First-principles data

| Compound | Space group | Method | Result | experiment |
|---|---|---|---|---|
| NaCl-type TmN | - | r2SCAN | nearest neighbours (Tm–N) 2.39 Å | - |
| TlBiP2Se6 | P21/c, monoclinic | HSE06 | calculated least direct gap 1.87 eV; calculated band gap with spin-orbit coupling 1.41 eV; calculated least direct gap with spin-orbit coupling 1.47 eV | band gap = 1.23 eV (powder, 295 K, diffuse reflectance), band gap = 1.27 eV (powder, 295 K, diffuse reflectance) |
| Rh2Pd3Pt2 | P-1 | r2SCAN | electrons per atom (filled shells, Rh 4d) 8.1; band centre from the Fermi level (filled shells, Rh 4d) -2.61 eV; electrons per atom (filled shells, Pd 4d) 9.2; band centre from the Fermi level (filled shells, Pd 4d) -2.94 eV; electrons per atom (filled shells, Pt 5d) 8.9; band centre from the Fermi level (filled shells, Pt 5d) -3.33 eV | - |
| Pd4Pt3Ag | C2/m, monoclinic | r2SCAN | sizes of spin moments (with spin-orbit coupling, Pd) 0.00 μB; sizes of spin moments (with spin-orbit coupling, Pt) 0.00 μB; net spin moment (with spin-orbit coupling) 0.00 μB per formula unit | - |
| MnNi4Si | C2/m, monoclinic | r2SCAN | elastic constant (C44) 134 GPa; elastic constant (C55) 75.0 GPa; elastic constant (C66) 123 GPa; elastic constant (C15) 31.9 GPa; elastic constant (C25) 5.5 GPa; elastic constant (C35) -32.0 GPa | - |
| InAlS3 | Cmc21 | r2SCAN+rVV10 | hole mass (along b) 0.73 m_e; hole mass (along a) 1.5 m_e; hole mass (along c) 2.3 m_e | - |
| Hf3Ru5B2 | P4/mbm, tetragonal | r2SCAN | permittivity at 633 nm (ε1) 15; permittivity at 633 nm (ε2) 18 | - |
| BaYFe4O7 | C2 | HSE06 | calculated band gap 2.05 eV | - |
| Y2Pd4ZnAl3 | P-4m2, tetragonal | r2SCAN | plasma frequency 5.17 eV; rms Fermi velocity 5.46 ×10⁵ m/s; resistivity times mean free path 10.5 ×10⁻¹⁶ Ω m²; lowest plasma frequency 4.11 eV; highest plasma frequency 5.62 eV; resistivity times mean free path along best axis 8.52 ×10⁻¹⁶ Ω m² | - |
| Tm2O2S | P-3m1, trigonal | r2SCAN | electron density of states mass 1.1 m_e; effective density of conduction states at 300 K 2.8e+19 per cm³; distance to the next conduction band 1.52 eV; hole mass 1.0 m_e; hole density of states mass 2.9 m_e; effective density of valence states at 300 K 1.2e+20 per cm³ | - |
| TaRu3Si2 | P4/mmm, tetragonal | r2SCAN | mean Bader charge (Ta) 1.10 e; mean Bader charge (Ru) -0.89 e; mean Bader charge (Si) 0.78 e | - |
| Na4SnTe4 | P212121, orthorhombic | HSE06 | calculated band gap 1.73 eV | - |